First-principles data

[MACE-MPA-0 (machine-learned potential)] Nb₂Si₃C₅ (space group R3m) (remark: without LO-TO splitting): ω_max(Γ) = 772 1/cm
[PBEsol] Cs4CdNi3F12 (space group R-3m), +3.6% biaxial strain in the (0001) plane: net magnetization = 0.30 μ_B/atom
[PBE] ordered Ge₁.₅Sn₁.₅C (space group R3m): atomic volume = 20.6 Å3/atom
[MACE-MPA-0 (machine-learned potential)] MnPdNi6 (space group P4/mmm): modulus of rigidity (Hill average) = 88.58 GPa, Hill-averaged Young's modulus = 229.0 GPa, elastic stiffness c11 = 262.5 GPa, elastic stiffness c12 = 148.7 GPa, elastic stiffness c13 = 145.3 GPa, elastic stiffness c33 = 252.2 GPa
[PET-OMat-S (machine-learned potential)] ordered Cd₀.₅Zn₀.₅S₀.₅Se₀.₅ (space group Cm): atomic volume = 24.8 Å3/atom
[RPBE] ZrVMoSi₆ (space group P2), +1.6% biaxial strain in the (001) plane: DOS within ~0.2 eV of E_F = 0.380 states/eV per atom
[AM05] ordered Ta₀.₅Nb₀.₅C (space group P-6), at 7.5 GPa: atomic volume = 11.6 Å3/atom
[revPBE] fluorite-type SnO₂ (space group Fm-3m): atomic volume = 11.4 Å3/atom [experiment: SnO2 (P42/mnm): volume = 11.91 Å³/atom (diffraction)]
[SevenNet-l3i5 (machine-learned potential)] BaSrNI (space group R3m): atomic volume = 30.3 Å3/atom
[LDA] Cd₃SeTe₂ (space group P3m1) (remark: doubtful: it includes the strain energy of another functional's geometry): formation enthalpy = -0.38 eV per atom
[PBEsol] ordered Al₀.₅Ga₁.₅O₃ (space group R3): density = 5.848 g/cm3, mean nearest-neighbour (NN) spacing = 1.908 Å, a = 4.948 Å, c lattice constant = 13.34 Å, mean bond length between the Ga site and its 6 nearest neighbours = 2.005 Å
[PBE] KIrIn (space group F-43m): atomic volume = 26.3 Å3/atom
[PBEsol] TaAs (space group I4₁md), +1.6% biaxial strain in the (001) plane: out-of-plane strain normal to (001) = -1.539 %
[rSCAN] HfCl₃ (space group P-31m): N(E_F) = 0.747 states/eV per atom
[PBE] Tb₂BiO₂ (space group I4/mmm), -3% biaxial strain in the (100) plane (remark: doubtful): strain energy = 12.44 meV per atom
[vdW-DF-C09] A-type La₂O₃, at 9 GPa: atomic volume = 15.0 Å3/atom [experiment: La2O3 (Ia-3) at ambient pressure: volume = 18.62 Å³/atom (diffraction)]
[PBE] zinc-blende AlAs: formation enthalpy = -0.49 eV per atom [experiment: formation enthalpy = -120 kJ/mol (298 K, thermochemical tables)]
[LDA] Hf₃SiO₈ (space group Pmm2): density = 9.322 g/cm3, mean nearest-neighbour (NN) spacing = 1.890 Å, a = 3.400 Å, b-axis length = 6.934 Å, c lattice constant = 5.225 Å, mean bond length between the Si site and its 4 nearest neighbours = 1.777 Å
[PBEsol] ordered Na₀.₅Li₀.₅VSe₂ (space group P2/m), +1.5% uniaxial strain along [001], other dimensions held: mean nearest-neighbour (NN) spacing = 2.616 Å, minimum first-shell coordination distance d_min of V = 2.523 Å, longest V–X distance (X = first-shell neighbor) = 2.603 Å
[Tersoff (force field)] Si3C (space group R3m), -4.5% uniaxial strain along [1-100], other dimensions held: strain energy = 18.72 meV per atom, axial stress under uniaxial loading (tensile positive) = -9.505 GPa
[PBEsol] Pb₂O₃ (space group P2₁/c): a = 7.557 Å, b-axis length = 5.651 Å, c lattice constant = 7.807 Å, density = 10.00 g/cm3, mean nearest-neighbour (NN) spacing = 2.183 Å, ∠(a, c) of the conventional cell = 112.9 ° [experiment: density = 10.05 g/cm³ (298 K)]
[PBE] MnPdAsCl (space group P3m1), at 4 GPa: Fermi-surface average of v_F = 2.873 10⁵ m/s, maximum local spin moment = 2.878 μB
[r2SCAN+rVV10] Zr₄CN₃ (space group Pmmm) (remark: doubtful: it includes the strain energy of another functional's geometry): formation enthalpy = -1.85 eV per atom
[revPBE] PbGeSSe (space group Pmc2₁) (remark: doubtful): m_e* = 0.23 m0
[PBEsol] TiSi6C7 (space group R3m), +0.75% biaxial strain in the (0001) plane: m_e* = 1.05 m0
[PBE] TaVO5 (space group P21/m): calculated band gap = 1.54 eV
[r2SCAN] ScAs (space group Fm-3m), on the lattice of ScP: N(E_F) = 0.114 states/eV per atom, modulus of rigidity (Hill average) = 72.69 GPa, Hill-averaged Young's modulus = 183.2 GPa, elastic stiffness c11 = 292.6 GPa, elastic stiffness c12 = 44.62 GPa, elastic stiffness c44 = 50.06 GPa
[PBEsol] Ru₃VO₆ (space group R3) (remark: doubtful): atomic volume = 9.9 Å3/atom
[PBE] kesterite-type Cu₂ZnSnS₄, +3% biaxial strain in the (001) plane, other dimensions held: calculated band gap = 0.00 eV
[WC] AuO₂ (space group I4₁/amd): DOS within ~0.2 eV of E_F = 0.434 states/eV per atom
[PET-OMAD-S (machine-learned potential)] ordered Zr₀.₂₅Hf₀.₅Ti₀.₂₅S₂ (space group C222), +1% uniaxial strain along [001]: strain energy = 0.643 meV per atom, axial stress under uniaxial loading (tensile positive) = 0.922 GPa
[PET-MAD-S 1.6 (machine-learned potential)] Ru4Sn3Si (space group R3): formation enthalpy = -0.11 eV per atom